First-principles data

r2SCAN gives LiCaMgSiN3 (C2/m) a high-frequency relative permittivity of 4.43, an ionic dielectric constant of 9.11, a refractive index n of 2.11, an optical anisotropy Δn of 0.065, a normal-incidence reflectance below the band gap of 0.127 and an αe of 10.3 Å³ per formula unit.
HSE06 gives quadruple perovskite PrCu3Fe4O12 a high-frequency relative permittivity of 7.60, a refractive index n of 2.76, an optical anisotropy Δn of 0.000, a normal-incidence reflectance below the band gap of 0.219 and an αe of 33.4 Å³ per formula unit.
HSE06 predicts that CaAgBiF6 (P42nm) has a high-frequency relative permittivity of 2.41, a refractive index n of 1.55, an optical anisotropy Δn of 0.047, a normal-incidence reflectance below the band gap of 0.047 and an αe of 11.8 Å³ per formula unit.
HSE06 predicts that monoclinic WO3 (P21/c) has a high-frequency relative permittivity of 4.89, a refractive index n of 2.21, an optical anisotropy Δn of 0.258, a normal-incidence reflectance below the band gap of 0.142 and an αe of 7.23 Å³ per formula unit. When it is measured, the electronic permittivity is 5 (300 K), the refractive index is 2.5 (single crystal, 298 K, mean of principal indices, modified Chaulnes method) and the size of the birefringence is 0.42 (single crystal, 298 K, maximum birefringence, modified Chaulnes method).
r2SCAN gives La3BiO7 (Cmcm) a high-frequency relative permittivity of 4.61, an ionic dielectric constant of 28.1, a refractive index n of 2.15, an optical anisotropy Δn of 0.060, a normal-incidence reflectance below the band gap of 0.133 and an αe of 22.5 Å³ per formula unit.
r2SCAN predicts that Ag2ZnSnS4 (I-4) has a high-frequency relative permittivity of 6.76, an ionic dielectric constant of 2.85, a refractive index n of 2.60, an optical anisotropy Δn of 0.020, a normal-incidence reflectance below the band gap of 0.198 and an αe of 28.9 Å³ per formula unit.
r2SCAN gives Ba2PtF6 (Cmce) a high-frequency relative permittivity of 2.51, an ionic dielectric constant of 4.65, a refractive index n of 1.59, an optical anisotropy Δn of 0.007, a normal-incidence reflectance below the band gap of 0.051 and an αe of 13.3 Å³ per formula unit.
HSE06 predicts that KCN7 (P21/c) has a high-frequency relative permittivity of 2.42, a refractive index n of 1.55, an optical anisotropy Δn of 0.375, a normal-incidence reflectance below the band gap of 0.047 and an αe of 10.1 Å³ per formula unit.
HSE06 predicts that CsVO(PO4) (P212121) has a high-frequency relative permittivity of 2.58, a refractive index n of 1.61, an optical anisotropy Δn of 0.049, a normal-incidence reflectance below the band gap of 0.054 and an αe of 11.4 Å³ per formula unit.
HSE06 gives HgCdTe2 (P-4m2) a high-frequency relative permittivity of 9.17, a refractive index n of 3.03, an optical anisotropy Δn of 0.025, a normal-incidence reflectance below the band gap of 0.253 and an αe of 24.2 Å³ per formula unit.
HSE06 predicts that Ca4NF5 (Immm) has a high-frequency relative permittivity of 2.65, a refractive index n of 1.63, an optical anisotropy Δn of 0.093, a normal-incidence reflectance below the band gap of 0.057 and an αe of 12.6 Å³ per formula unit.
HSE06 gives Ba8In8O19 (Cm) a high-frequency relative permittivity of 4.10, a refractive index n of 2.03, an optical anisotropy Δn of 0.054, a normal-incidence reflectance below the band gap of 0.115 and an αe of 73.9 Å³ per formula unit.
HSE06 predicts that Mg2TiO4 (Pbam) has a high-frequency relative permittivity of 3.86, a refractive index n of 1.97, an optical anisotropy Δn of 0.230, a normal-incidence reflectance below the band gap of 0.106 and an αe of 8.32 Å³ per formula unit. In the lab, Mg2TiO4 (cubic, Fd-3m) shows a refractive index of 1.959 (at 589 nm).
HSE06 gives monoclinic LiVO3 (C2/c) a high-frequency relative permittivity of 3.48, a refractive index n of 1.86, an optical anisotropy Δn of 0.150, a normal-incidence reflectance below the band gap of 0.091 and an αe of 6.27 Å³ per formula unit.
r²SCAN+U and HSE06 gives MgVSi2O6 (C2/c) a high-frequency relative permittivity of 2.90, an ionic dielectric constant of 3.30, a refractive index n of 1.70, an optical anisotropy Δn of 0.016, a normal-incidence reflectance below the band gap of 0.068 and an αe of 10.3 Å³ per formula unit.
r²SCAN and r²SCAN+rVV10 gives W2TeSe3 (P3m1) a high-frequency relative permittivity of 12.6, an ionic dielectric constant of 0.33, a refractive index n of 3.55, an optical anisotropy Δn of 1.330, a normal-incidence reflectance below the band gap of 0.314 and an αe of 24.8 Å³ per formula unit.
HSE06 predicts that low-cristobalite GaPO4 has a high-frequency relative permittivity of 2.39, a refractive index n of 1.55, an optical anisotropy Δn of 0.006, a normal-incidence reflectance below the band gap of 0.046 and an αe of 6.33 Å³ per formula unit. Experimentally, GaPO4 (P3121) has an electronic permittivity of 2.57 (optical). Experimentally, GaPO4 (quartz type, P3121) has a refractive index of 1.603 (at 589 nm).
r²SCAN and r²SCAN+rVV10 predicts that SrYAgTeSe2 (Cmcm) has a high-frequency relative permittivity of 6.79, an ionic dielectric constant of 8.91, a refractive index n of 2.61, an optical anisotropy Δn of 0.187, a normal-incidence reflectance below the band gap of 0.198 and an αe of 26.2 Å³ per formula unit.
r²SCAN and HSE06 predicts that spinel Co3Se4 (Fd-3m) has a high-frequency relative permittivity of 13.6, an ionic dielectric constant of 1.10, a refractive index n of 3.68, an optical anisotropy Δn of 0.000, a normal-incidence reflectance below the band gap of 0.328 and an αe of 24.0 Å³ per formula unit.
HSE06 predicts that HfGeS3 (Pnma) has a high-frequency relative permittivity of 6.79, a refractive index n of 2.61, an optical anisotropy Δn of 0.414, a normal-incidence reflectance below the band gap of 0.198 and an αe of 18.1 Å³ per formula unit.
HSE06 gives Ba2NdAlO5 (P21) a high-frequency relative permittivity of 3.53, a refractive index n of 1.88, an optical anisotropy Δn of 0.049, a normal-incidence reflectance below the band gap of 0.093 and an αe of 16.5 Å³ per formula unit.
r2SCAN gives BaF4 (P21/m) a high-frequency relative permittivity of 3.99, an ionic dielectric constant of 13.4, a refractive index n of 2.00, an optical anisotropy Δn of 1.226, a normal-incidence reflectance below the band gap of 0.111 and an αe of 8.37 Å³ per formula unit.
r2SCAN predicts that CaRh2O4 (Pnma) has a high-frequency relative permittivity of 7.86, an ionic dielectric constant of 5.00, a refractive index n of 2.80, an optical anisotropy Δn of 0.181, a normal-incidence reflectance below the band gap of 0.225 and an αe of 12.6 Å³ per formula unit.
HSE06 gives SrFe3(P2O7)2 (P21/c) a high-frequency relative permittivity of 2.86, a refractive index n of 1.69, an optical anisotropy Δn of 0.024, a normal-incidence reflectance below the band gap of 0.066 and an αe of 23.8 Å³ per formula unit.